InScO3 [P3m1] (at the lattice parameters of LuScO3) was studied in WC, where its average electron effective mass equals 0.35 m0. Within GGA-PBEsol, Mn6ZnGaC2 [P4/mmm] is found to have a calculated E_g of 0.0 eV. GeSb2S4 [R3m] was studied in GW (G0W0@PBEsol) (remark: doubtful: the step to a band edge, which was taken from another method's bands, may not hold here), where its calculated E_g equals 0.3 eV. Within GGA-PBEsol, Nb2Mo2Ge3Si5 [Amm2] is found to have a ΔE_f of -0.5 eV per atom. Ag2CuSn [P3m1] was studied in RPBE, where its ΔE_f equals 0.2 eV per atom. Within HSE, Al2PSb [R3m] (+1.6% biaxial strain in the (0001) plane) is found to have a calculated direct gap E_g,dir of 1.026 eV. TiSiC2 [R3m] was studied in PET-MAD-S 1.6+D3(BJ) (machine-learned potential), where its compression modulus equals 188 GPa. MoAs2 [C2/m] (+3.6% shear strain between [001] and [010]) was studied in PET-MAD-S 1.6 (machine-learned potential), where its strain energy equals 5.794 meV per atom and its shearing stress equals 2.958 GPa. WMoS3Se [P3m1] was studied in GGA-PBE (remark: doubtful: it includes the strain energy of another functional's geometry), where its ΔE_f equals -0.8 eV per atom. BAl2N3 [I-4m2] was studied in GGA-PBEsol, where its volume equals 9 Å³/atom. Within PBE+D4, Li3Mg [Fm-3m] is found to have a compression modulus of 22 GPa. In4GaScN6 [Cm] was studied in r²SCAN, where its average Sc-site bond length (4 nearest neighbors) equals 2.095 Å. Within GGA-PBEsol, hafnium silicate (HfSiO4) [F-43m] (-2.4% uniaxial deformation along [111]) is found to have an a of 8.185 Å, a calculated density of 3.280 g/cm^3, a mean nearest-neighbour distance of 1.671 Å, a shortest O nearest-neighbour distance of 1.622 Å, a maximum distance from O to its first-shell neighbors of 1.625 Å and a strain averaged over the two transverse directions of 0.897 %. As measured, unstrained HfSiO4 (zircon type (hafnon), I41/amd) has a density of 6.97 g/cm³ (synthetic). GeSc2Se2Te2 [I-4m2] (+1.5% uniaxial strain along [100]) was studied in GGA-PBE, where its volume equals 27 Å³/atom. Within CHGNet 0.3.0+D3(BJ) (machine-learned potential), indium monosulfide (InS) [C2/m] ((010) plane strained biaxially by +3%) (remark: doubtful: it relaxed to a cell whose proportions differ from the given one's by over 8%) is found to have a strain energy of 1.037 meV per atom and a mean in-plane stress (negative in compression) of 0.185 GPa. Within GGA-PBEsol, Na4Br3Cl [Pm-3m] (pressure: 0.5 GPa) is found to have a volume of 25 Å³/atom. SiMoN2F4 [Amm2] (at the lattice parameters of GeMoN2F4) was studied in PW91, where its calculated E_g equals 2.3 eV. Within GGA-PBEsol, In3GaAl2N6 [Cm] (+2.4% biaxial strain in the (001) plane) is found to have an average electron effective mass of 0.12 m0. Within GLLB-SC, barium metaplumbate (BaPbO3) [Imma] (-1% uniaxial deformation along [100]) is found to have a calculated direct gap E_g,dir of 0.428 eV. Mn5FeSn2 [Amm2] was studied in AM05, where its magnetic moment per atom equals 1.2 Bohr magnetons per atom. Within r²SCAN, CrSi [P63/mmc] (spins alternating (0001) planes) is found to have a magnetic moment per atom of 0.0 Bohr magnetons per atom. BST50 (BaSrTi2O6) [P4/mmm] (+2.4% uniaxial deformation along [100]) was studied in GGA-PBEsol, where its volume equals 12 Å³/atom. In4Se3S [P3m1] ((0001) plane strained biaxially by -2.4%) was studied in PBE+D3(BJ), where its volume equals 28 Å³/atom. Ti2CN [R-3m] (+1.2% uniaxial deformation along [1-100]) was studied in GGA-PBE, where its density of states within about 0.2 eV of the Fermi energy equals 0.341 states/eV per atom, its average Fermi velocity equals 5.842 10⁵ m/s, its strain energy equals 1.914 meV per atom and its uniaxial stress σ (positive in tension) equals 5.372 GPa. Within GGA-PBEsol, Pt2Bi3Sb [P21] is found to have a calculated density of 12.82 g/cm^3, a mean nearest-neighbour distance of 2.724 Å, an a of 6.656 Å, a length of lattice vector b of 6.659 Å, a cell parameter along the c axis of 6.660 Å and an angle β between the conventional lattice vectors a and c of 91.49 deg. In2GaAs3 [Imm2] ([001]–[100] shear strain: +6.75%) was studied in vdW-DF2 (remark: without LO-TO splitting), where its ω_max(Γ) equals 215 cm-1. Cs2PbO3 [Cmcm] ((001) plane strained biaxially by +3%) was studied in MACE-MPA-0+D3(BJ) (machine-learned potential), where its strain energy equals 9.220 meV per atom and its mean in-plane stress (negative in compression) equals 1.966 GPa. A sheet of Sb2Ge3O9 (+1.5% uniaxial strain in its plane, at right angles to a shortest lattice vector, other dimensions held) was studied in SevenNet-l3i5 (machine-learned potential), where its strain energy equals 0.447 meV per atom and its uniaxial stress as force per unit width (positive for tension) equals 0.291 N/m. SrMn2As2 [P-3m1] ((0001) plane strained biaxially by +1.6%) was studied in GGA-PBEsol (remark: doubtful), where its density of states within about 0.2 eV of the Fermi energy equals 0.195 states/eV per atom. Hg2SeTe [P-4m2] (-3% uniaxial strain along [001]) was studied in MACE-MPA-0 (machine-learned potential), where its strain energy equals 1.817 meV per atom and its uniaxial stress σ (positive in tension) equals -0.540 GPa. Within HSE06@PBE, BaBrI [P3m1] is found to have a calculated E_g of 4.9 eV. Measurements on BaBrI (Pnma) find an optical gap of 5.3 eV (78 K). FeCoMnNi [Pmmm] was studied in GGA-PBEsol, where its lowest zone-center optical phonon frequency (negative if imaginary) equals 214.7 cm-1.